First-principles data

HfCrSn2 [Pbam]; DFT-r2SCAN; volume per atom 20.3 Å³/atom
Zn2WO5 [P21/c]; DFT-r2SCAN; volume per atom 11.9 Å³/atom
monoclinic CuIn3Te5 [No. 5]; r2SCAN+rVV10; volume per atom 33.0 Å³/atom
hexagonal VSnAs2 [No. 194]; r2SCAN+rVV10; volume per atom 19.6 Å³/atom
Sr2La2FeTi3SiN7 [P21/m]; DFT-r2SCAN; volume per atom 15.2 Å³/atom
monoclinic V2MoO7 [No. 14]; r2SCAN+U+rVV10; volume per atom 10.7 Å³/atom
cubic KLaTaMoO6 [No. 216]; DFT-r2SCAN; volume per atom 13.0 Å³/atom
Bi2PdHfSe6 [P3]; r2SCAN+rVV10; volume per atom 26.8 Å³/atom
orthorhombic W3O5 [No. 62]; DFT-r2SCAN; volume per atom 13.1 Å³/atom
tetragonal MgZr2Fe2 [No. 127]; DFT-r2SCAN; volume per atom 18.2 Å³/atom
Cu3GaO3 [P1]; DFT-r2SCAN; volume per atom 10.9 Å³/atom
trigonal V2Mn3Al [No. 164]; DFT-r2SCAN; volume per atom 13.6 Å³/atom
orthorhombic Co2MnO5(OH) [No. 31]; r2SCAN+rVV10; volume per atom 7.9 Å³/atom
orthorhombic manganous ferrite [No. 63]; r2SCAN+U; volume per atom 10.1 Å³/atom; vs experimental value: MnFe2O4 (Fd-3m): volume = 10.96 Å³/atom (diffraction)
monoclinic Cr3Mo3N5 [No. 8]; DFT-r2SCAN; volume per atom 9.9 Å³/atom
triclinic SrBiNbO5 [No. 2]; DFT-r2SCAN; volume per atom 14.1 Å³/atom